Computed values

Within M05-2X, C18H10Cl2O2S2 (space group No. 14) is found to have a calculated band gap of 4.26 eV.

Within hybrid DFT (HSE06), TiCr2S6 (space group C2/m) (+0.75% uniaxial strain along [010]) is found to have a calculated band gap of 0.00 eV.

Within hybrid DFT (HSE06), ZnCaOTe (space group No. 186) is found to have a calculated band gap of 2.53 eV.

Within rVV10, C8H6N2O2S4 (space group No. 2) (at 3 gigapascals) is found to have a calculated band gap of 0.74 eV.

La8Sb3As2S3 (space group C2/m) (-0.5% uniaxial strain along [001]) was studied in HSEsol+SOC, where its calculated band gap equals 0.00 eV.

Measurements on SnS (alpha-SnS, orthorhombic Pnma) at ambient pressure find a band gap of 1.05 eV. SnS (space group No. 194) (at 1.5 gigapascals) was studied in hybrid DFT (HSE06), where its calculated band gap equals 0.00 eV.

CS2 (space group No. 164) was studied in SCAN, where its calculated band gap equals 0.00 eV.

Experiment gives CuAg3S2 (jalpaite, I41/amd) an optical gap of 1.05 eV (optical reflectance). CuAg3S2 (space group No. 88) was studied in PBEsol+D3(BJ), where its calculated band gap equals 1.08 eV.

BaRhO6I (space group P312) was studied in TASK, where its calculated band gap equals 2.18 eV.

Within r²SCAN0, Li3SbSSe3 (space group No. 160) is found to have a calculated band gap of 4.04 eV.

Within HISS, Pt3ReY2Si4 (space group No. 115) (+4.5% biaxial (001) strain at constant perpendicular cell length) is found to have a calculated band gap of 0.00 eV.

When unstrained AsSe (amorphous) is measured, the optical gap is 1.55 eV (298 K, photon energy where absorption coefficient is about 8 cm-1, optical transmission). AsSe (space group No. 14) (ε_[010] = -2%, uniaxial) was studied in HSE06+D3(BJ), where its calculated band gap equals 1.78 eV.

Within TM, Sn7Co2La3 (space group No. 65) is found to have a calculated band gap of 0.00 eV.

Within SCAN, SnTe2 (space group No. 186) (ε_biax = -2% in the (0001) plane) is found to have a calculated band gap of 0.00 eV.

Within DFT-LDA, HgK4P2 (space group No. 166) is found to have a calculated band gap of 0.82 eV.

Within hybrid DFT (HSE06), CaLa2Se3 (space group P-3m1) is found to have a calculated band gap of 0.00 eV.

C4H4N8O2 (space group No. 14) (uniaxially strained by +2.4% along [001], zero transverse strain) was studied in HSE06+D3, where its calculated band gap equals 3.54 eV.

Within rMS-RPBEl, ZrTe (space group No. 186) is found to have a calculated band gap of 0.00 eV.

L12 TaCo3 (space group Pm-3m) (+3% uniaxial strain along [111], other dimensions held) was studied in DFT (PBEsol), where its calculated band gap equals 0.00 eV.

Cu4Ge2TeSSe4 (space group Cm) (-3% biaxial strain in the (010) plane, other dimensions held) was studied in EV93, where its calculated band gap equals 0.37 eV.

Within SCAN+rVV10, Al2B3N5 (space group No. 119) is found to have a calculated band gap of 3.01 eV.

Within hybrid DFT (HSE06), Hg7Ag2 (space group P-31m) is found to have a calculated band gap of 0.00 eV.

Within DFT (r2SCAN), In2ZnAg (space group No. 166) (ε_biax = -2.4% in the (0001) plane) is found to have a calculated band gap of 0.00 eV.

Cu3Pt2Co (space group No. 47) (ε_biax = +0.5% in the (001) plane) was studied in DFT-LDA, where its calculated band gap equals 0.00 eV.